First-principles data

Within PET-OMat-S (machine-learned potential), orthorhombic Hf₂Ti₂In₂AlGa (space group Pmm2, orthorhombic) (superlattice with a 2 + 2 repeat) is found to have a volume of 19 Å³/atom. Within optPBE-vdW, tetragonal Os₄Ga intermetallic (space group I4/m, tetragonal) is found to have a volume of 15 Å³/atom. Within SevenNet-l3i5 (machine-learned potential), Ba2SnPbO6 (space group P4/mmm) (2 + 2 superlattice) is found to have a volume of 16 Å³/atom. Within MACE-MPA-0 (machine-learned potential), monoclinic Ag₂ScAlO₄ (silver scandium aluminum oxide) (space group P2/c, monoclinic) (superlattice with a 2 + 2 repeat) is found to have a volume of 13 Å³/atom. Within MS2, MnCo3Al2Ga2 (space group P4mm) (2 + 2 superlattice) (remark: doubtful) is found to have a volume of 12 Å³/atom. tetragonal Fe₂CoPt intermetallic (space group I4/mmm, tetragonal) was studied in PBEsol, where its volume equals 12 Å³/atom. Within r²SCAN, Ca6SiGeO2 (space group P4/mmm) (2 + 2 superlattice) is found to have a volume of 21 Å³/atom. Within HSE06, A15 Nb₃Sn (space group Pm3̄n, cubic) is found to have a volume of 18 Å³/atom. In the lab, it shows a volume of 18.42 Å³/atom (diffraction). ZnCdS2 (space group P4/nmm) (2 + 2 superlattice) was studied in SevenNet-l3i5 (machine-learned potential), where its volume equals 19 Å³/atom. hexagonal SnAu intermetallic (space group P6/mmm, hexagonal) (superlattice with a 1 + 1 repeat) was studied in PBEsol, where its volume equals 22 Å³/atom. As measured, SnAu (P63/mmc) has a volume of 22.35 Å³/atom (diffraction). tetragonal Ni₂Al₃ intermetallic (space group I4/mmm, tetragonal) was studied in HSE06, where its volume equals 13 Å³/atom. trigonal Cs₃RbK₂As₂ (cesium rubidium potassium arsenide) (space group P3m1, trigonal) was studied in HSE06, where its volume equals 44 Å³/atom. Within SCAN, rhombohedral Hf₂Au₂InGa intermetallic (space group R3m, rhombohedral) (superlattice with a 1 + 1 repeat) is found to have a volume of 21 Å³/atom. Within MACE-MPA-0 (machine-learned potential), tetragonal Gd₂SbO₂ (space group I4/mmm, tetragonal) is found to have a volume of 20 Å³/atom. orthorhombic Ce₂NiZn₃ intermetallic (space group Pmm2, orthorhombic) was studied in PET-OMat-S (machine-learned potential), where its volume equals 20 Å³/atom. Within PBEsol, orthorhombic HfNbPt₂Ge₂ (hafnium niobium platinum germanide) (space group Pmn2₁, orthorhombic) is found to have a volume of 16 Å³/atom. Within MACE-MPA-0 (machine-learned potential), Ti6ZnSn (space group P4/mmm) (2 + 2 superlattice) is found to have a volume of 17 Å³/atom. Within r2SCAN+D3(BJ)-ATM, monoclinic CuSF (space group C2/m, monoclinic) is found to have a volume of 14 Å³/atom. Ir4In3Pb3 (space group P2/c) (2 + 2 superlattice) was studied in r²SCAN, where its volume equals 21 Å³/atom. rhombohedral RbCs₂Cu₃P₂ (rubidium cesium copper phosphide) (space group R3̄m, rhombohedral) was studied in PET-OMat-S+D3(BJ) (machine-learned potential), where its volume equals 27 Å³/atom. Within SevenNet-l3i5 (machine-learned potential), tetragonal MoCo₂Al₃ intermetallic (space group P4/mmm, tetragonal) is found to have a volume of 13 Å³/atom. Within PBEsol, FeNi2W (space group P4/mmm) is found to have a volume of 11 Å³/atom. tetragonal LaCuAuGe₂ (lanthanum copper gold germanide) (space group I4̄m2, tetragonal) was studied in r²SCAN, where its volume equals 20 Å³/atom. rhombohedral ZrTiSe₂H₂Br₂ (space group R3m, rhombohedral) (superlattice with a 1 + 1 repeat) was studied in rev-vdW-DF2, where its volume equals 18 Å³/atom. NaLiTiCrSe4 (space group P2) (2 + 2 superlattice) was studied in PBEsol, where its volume equals 19 Å³/atom. tetragonal CaMgPb₂P₄ (calcium magnesium lead phosphide) (space group I4̄, tetragonal) (superlattice with a 1 + 1 repeat) was studied in rSCAN, where its volume equals 29 Å³/atom. Within r²SCAN, tetragonal Zn₂VSe₂S₂ (space group P4̄, tetragonal) (superlattice with a 2 + 2 repeat) is found to have a volume of 23 Å³/atom. Within PET-OMat-S (machine-learned potential), SrMg2SnGe (space group I4mm) (3 + 3 superlattice) is found to have a volume of 26 Å³/atom. Within SG4, monoclinic LaAgO₂ (lanthanum silver oxide) (space group P2/c, monoclinic) is found to have a volume of 18 Å³/atom. orthorhombic Y₂Si₃Ge₃ (space group Amm2, orthorhombic) (superlattice with a 1 + 1 repeat) was studied in N12, where its volume equals 18 Å³/atom. Within rev-vdW-DF2, NbVSe4 (space group R3m) (1 + 1 superlattice) is found to have a volume of 21 Å³/atom. YCu3As2 (space group P-3m1) was studied in PBEsol, where its volume equals 16 Å³/atom.